Calculated properties

Formula, Symmetry, Theory, Volume [Å^3/atom], experiment
Ba11P10, I4/mmm, r2SCAN+rVV10, 30.8, -
MgCo3O6, C2, r2SCAN+U, 9.8, -
orthorhombic magnesium aluminium oxide (MgAl₂O₄), No. 62, r2SCAN, 9.6, MgAl2O4 (Fd-3m): volume 9.42 Å³/atom (diffraction)
orthorhombic U₃Fe₂Si₇, No. 65, r2SCAN, 16.4, volume 16.44 Å³/atom (diffraction)